Calculated properties

formula & space group & experiment & theory & volume per atom [A^3/atom] \\
\hline
trigonal GeSiO$_4$ & P$\bar{3}$m1 & - & PBE & 19.2 \\
tetragonal SnSe$_2$ (tin(IV) selenide) & P4$_2$/mnm & SnSe2 (P-3m1): volume = 25.64 Å³/atom (diffraction) & PBE+D3(BJ) & 27.6 \\